First-principles data

Co3Te4 [Fd-3m]
functional: MACE-MPA-0 (machine-learned potential)
Voigt–Reuss–Hill shear modulus: 43.28 GPa
aggregate Young's modulus Y (VRH): 112.0 GPa
elastic tensor component C11: 160.9 GPa
elastic tensor component C12: 55.20 GPa
elastic tensor component C44: 37.86 GPa
νH: 0.294

Bi₂InGaO₆ [P-6m2]
functional: MACE-MPA-0 (machine-learned potential)
Voigt–Reuss–Hill shear modulus: 44.76 GPa
aggregate Young's modulus Y (VRH): 120.9 GPa
elastic tensor component C11: 174.7 GPa
elastic tensor component C12: 110.4 GPa
elastic tensor component C13: 113.1 GPa
elastic tensor component C33: 188.2 GPa

B₆AlSb₇ [Cm]
functional: PET-OMat-S (machine-learned potential)
Voigt–Reuss–Hill shear modulus: 63.42 GPa
aggregate Young's modulus Y (VRH): 152.5 GPa

LiMgAs [P4/nmm]
functional: PBEsol
Voigt–Reuss–Hill shear modulus: 38.81 GPa
aggregate Young's modulus Y (VRH): 93.50 GPa
elastic tensor component C11: 111.0 GPa
elastic tensor component C12: 26.80 GPa
elastic tensor component C13: 24.92 GPa
elastic tensor component C33: 99.87 GPa

Ce₂ZrSe₆ [P-3m1]
functional: PBEsol
remark: doubtful
Voigt–Reuss–Hill shear modulus: 18.62 GPa
aggregate Young's modulus Y (VRH): 51.40 GPa
elastic tensor component C11: 119.6 GPa
elastic tensor component C12: 57.67 GPa
elastic tensor component C13: 66.08 GPa
elastic tensor component C33: 67.06 GPa

B20 NiSi [P213]
functional: PET-MAD-S 1.6 (machine-learned potential)
Voigt–Reuss–Hill shear modulus: 17.51 GPa
aggregate Young's modulus Y (VRH): 50.73 GPa
elastic tensor component C11: 176.8 GPa
elastic tensor component C12: 157.2 GPa
elastic tensor component C44: 25.79 GPa
νH: 0.448
observed: NiSi (Pnma): Young's modulus = 132 GPa (average for polycrystalline thin film)

Ti₃Mo₅N₈ [Pmm2]
functional: PET-MAD-S 1.6 (machine-learned potential)
Voigt–Reuss–Hill shear modulus: 171.5 GPa
aggregate Young's modulus Y (VRH): 416.4 GPa
νH: 0.214
longitudinal acoustic velocity (polycrystalline average): 7.832 km/s
polycrystalline transverse sound velocity: 4.724 km/s
elastic-constant Debye temperature TD: 723.4 K

Ni₃Cu₄ [I4/mmm]
functional: EAM (force field)
Voigt–Reuss–Hill shear modulus: 61.51 GPa
aggregate Young's modulus Y (VRH): 163.0 GPa
elastic tensor component C11: 259.8 GPa
elastic tensor component C12: 72.87 GPa
elastic tensor component C13: 133.8 GPa
elastic tensor component C33: 197.4 GPa

Ag₅Ti₂F₁₃ [C2/m]
functional: PET-MAD-S 1.6 (machine-learned potential)
Voigt–Reuss–Hill shear modulus: 15.72 GPa
aggregate Young's modulus Y (VRH): 43.48 GPa

rock-salt tin(II) sulfide
functional: rVV10
Voigt–Reuss–Hill shear modulus: 30.99 GPa
aggregate Young's modulus Y (VRH): 78.37 GPa
relative energy vs. the Pnma polymorph: 31.14 meV atom⁻¹
observed: SnS (Pnma): shear modulus = 23.11 GPa (polycrystal, 97% dense, ultrasonic speeds), Young's modulus = 39.6 GPa (ultrasonic pulse echo)

ordered HgSe₀.₂Te₀.₈ [I4/mmm]
functional: PET-OMAD-S (machine-learned potential)
Voigt–Reuss–Hill shear modulus: 16.52 GPa
aggregate Young's modulus Y (VRH): 44.88 GPa
elastic tensor component C11: 78.42 GPa
elastic tensor component C12: 57.86 GPa
elastic tensor component C13: 27.92 GPa
elastic tensor component C33: 92.31 GPa

K4PbP2 [R-3m]
functional: SevenNet-l3i5 (machine-learned potential)
Voigt–Reuss–Hill shear modulus: 6.56 GPa
aggregate Young's modulus Y (VRH): 16.80 GPa
elastic tensor component C11: 24.16 GPa
elastic tensor component C12: 9.65 GPa
elastic tensor component C13: 7.18 GPa
elastic tensor component C33: 19.43 GPa